Computed values

| Crystal | Space group | Theory | Remark | Magnetization M [μB/atom] | experiment |
|---|---|---|---|---|---|
| lithium strontium germanate | P3_121 | DFT (r2SCAN) | - | 0.0 | - |
| Bi4Al2Zr8NaN4 | Pm | DFT (r2SCAN) | - | 0.0 | - |
| SnSiS3 | P1 | r2SCAN+rVV10 | - | 0.0 | - |
| CsK2Pd4Sn2 | Fmm2 | DFT (PBEsol) | - | 0.0 | - |
| PbMgGa2O8H4 | P-1 | HSE06+D3 | - | 0.0 | - |
| Mo4Cs5SbO16 | P-1 | DFT (r2SCAN) | - | 0.0 | - |
| Cs3Sc6S10 | Pm | r2SCAN+rVV10 | - | 0.0 | - |
| SmSr4AsS4 | I4/m | r2SCAN+rVV10 | 4f moments left out | 0.0 | - |
| FeLa2NaO6 | P2_1/c | r2SCAN+U | - | 0.0 | - |
| β-tellurium dioxide | - | r2SCAN+rVV10 | - | 0.0 | - |
| BeGeSi29N40 | Pm | DFT (r2SCAN) | - | 0.0 | - |
| NiBa3P2 | Pnma | r2SCAN+rVV10 | - | 0.0 | - |
| RbBS2 | R-3c | DFT (r2SCAN) | - | 0.0 | - |
| Pd3EuO4 | Pm-3n | DFT (r2SCAN) | the magnetic order is undecided | 0.8 | - |
| alpha-ThSi2-type calcium disilicide | - | DFT (r2SCAN) | - | 0.0 | - |
| cubic BaFeO3 | Pm-3m | DFT (r2SCAN) | - | 0.8 | saturation moment per atom = 0.7 μB (cubic perovskite, powder, in a saturating field, magnetisation) |